Calculated properties

Sr2Nb2O7 (Cmc21); HSE06+D3 (remark: of the electrons alone, at long wavelengths); refractive index: 2.03; birefringence: 0.100 [experimental value: refractive index 2.06 (at 589 nm, least principal value)]
Cr5 Se8 Tl1 (C2/m); r2SCANh; net moment: 1.07 μB per atom
C4 Hg1 K2 N4 (Fd-3m); r2SCANh; bulk modulus: 17 GPa
chalcopyrite LiInTe2 (I-42d), lattice parameters and atomic positions from r2SCAN+rVV10; evGW0; computed band gap: 2.86 eV [experimental value: band gap 1.46 eV (chalcopyrite)]
Mn3Al2Si3O12 garnet; RPBE (remark: in its own antiferromagnetic order); net moment: 0.00 μB per atom
scheelite-type BaWO4; BEEF-vdW; isotropic shear modulus: 23.6 GPa; isotropic Young's modulus: 61.4 GPa; isotropic Poisson's ratio: 0.300; elastic constant C11: 85.0 GPa; elastic constant C12: 42.4 GPa; elastic constant C13: 34.2 GPa
NbSbO4 (Pna21); r2SCAN0; lattice constant a: 5.529 Å; lattice constant b: 4.903 Å; lattice constant c: 11.851 Å [experimental value: a = 5.557, b = 4.932, c = 11.795 Å (diffraction, on the paper's own axes)]
C2 La1 Ni1 (Amm2); r2SCAN+D3; energy of formation: -0.34 eV per atom
As2 Ba1 Mn2 (I4/mmm); LAK; lattice constant a: 4.232 Å; lattice constant c: 13.769 Å [experimental value: a = 4.169, c = 13.473 Å (tetragonal ThCr2Si2-type, single crystal, 293 K, single-crystal x-ray diffraction)]
chalcocyanite (CuSO4); vdW-DF2; lattice constant a: 8.613 Å; lattice constant b: 6.858 Å; lattice constant c: 5.021 Å [experimental value: a = 8.39, b = 6.69, c = 4.83 Å (diffraction, on the paper's own axes)]
Hg1 S8 Sb4 (C2/c); MS2; energy of formation: -0.25 eV per atom
zincblende CdTe; MS2; isotropic shear modulus: 14.0 GPa; isotropic Young's modulus: 37.6 GPa; isotropic Poisson's ratio: 0.344; elastic constant C11: 51.5 GPa; elastic constant C12: 34.6 GPa; elastic constant C13: 34.6 GPa [experimental value: shear modulus 14.2 GPa, Young's modulus 37 GPa (zincblende), Poisson's ratio 0.4, C11 53.3 GPa (zinc blende), C12 36.5 GPa (single crystal, 293 K, ultrasonic)]
Cs1 Gd1 Hg1 Se3 (Cmcm); AM05 (remark: in its own antiferromagnetic order); net moment: 0.00 μB per atom
B2 TlCl; r2SCAN+rVV10; lattice constant a: 3.794 Å [experimental value: a = 3.834 Å (CsCl type, 298 K)]
B2 TmCd; revTPSS; energy of formation: -0.33 eV per atom
Bi1 I1 Se1 (Pnma); vdW-DF-cx; energy of formation: -0.42 eV per atom [experimental value: formation enthalpy -0.355 eV per atom (at 298 K, by electromotive force measurements)]
H1 K1 (Fm-3m); PBE; volume: 23.1 Å³ per atom [experimental value: volume 23.15 Å³/atom (diffraction)]
copper metaborate CuB2O4; revPBE+D3; volume: 9.0 Å³ per atom [experimental value: volume 8.90 Å³/atom (diffraction)]
Cs1 Cu1 S6 (P-1); PBE0; computed band gap: 3.03 eV [experimental value: band gap 2.2 eV]
Cd1 Cs1 Se3 Sm1 (Cmcm); r2SCAN-L (remark: 4f levels left out); computed least direct gap: 2.41 eV [experimental value: band gap 2.47 eV (single crystal, (010) face)]
Ba3MgTa2O9 (P-3m1); PBE0; energy of formation: -3.15 eV per atom
A15 Nb3Ir; revPBE; net moment: 0.00 μB per atom
Ti2CS (P63/mmc); revPBE+D3; energy of formation: -1.43 eV per atom
Al2 Li3 (R-3m); PET-MAD (a learned potential that was trained on r2SCAN), at its own relaxed structure and not DFT's; volume: 16.4 Å³ per atom